Computed values

r²SCAN predicts that OsPS (P21/c) has a volume per atom of 15 Å³/atom.
r²SCAN predicts that pyrochlore Cd2Nb2O7 has a volume per atom of 13 Å³/atom. In experiments on it, the volume is 12.67 Å³/atom (diffraction).
r²SCAN gives YMgSi (P-62m) a volume per atom of 22 Å³/atom.
r2SCAN+rVV10 gives cubic perovskite NH4MnCl3 (P-43m) a volume per atom of 14 Å³/atom.